DFT results

| Compound | Symmetry | Case | Functional | Remark | Highest zone-center phonon [cm-1] | observed |
|---|---|---|---|---|---|---|
| CsK2InCl4 | P2/m, no. 10 | in the unit cell of RbK2InCl4 | DFT (r2SCAN) | without LO-TO splitting | 172 | - |
| Ca2Rh2Hg | Immm | on the lattice of Ca2Rh2Zn | DFT (PBEsol) | without LO-TO splitting | 251 | - |
| Zr3TaC2N2 | R-3m, no. 166 | (0001) plane strained biaxially by -3% | DFT (PBEsol) | without LO-TO splitting | 675 | - |
| TaAl3 | Pm-3m, no. 221 | - | DFT (PBEsol) | without LO-TO splitting | 338 | - |
| CsKAuAs | P21/m, no. 11 | at a pressure of 2 GPa | DFT (PBEsol) | without LO-TO splitting | 222 | - |
| Ca2AgCuAs2 | P-6m2, no. 187 | - | DFT (r2SCAN) | without LO-TO splitting | 241 | - |
| InVO4-V | - | at a pressure of 3 GPa | DFT (r2SCAN) | without LO-TO splitting | 841 | InVO4 (Cmcm) at ambient pressure: highest zone-centre phonon = 918 cm⁻¹ (Raman) |
| LaAu3Ge | Cm, no. 8 | - | PET-OMat-S (machine-learned potential) | without LO-TO splitting | 204 | - |
| CaPd2Sn | R-3m, no. 166 | +3% [1-100] uniaxial strain | hybrid DFT (HSE06) | without LO-TO splitting | 218 | - |
| SnB2ZrS3O3 | P1 | on the lattice of PbB2ZrS3O3 | DFT (PBEsol) | without LO-TO splitting | 1271 | - |
| HfNb5Pd2 | Immm, no. 71 | (100) plane strained biaxially by +1% | DFT (PBEsol) | without LO-TO splitting | 220 | - |
| Hf2PtS6 | P-3m1, no. 164 | - | rVV10 | without LO-TO splitting | 323 | - |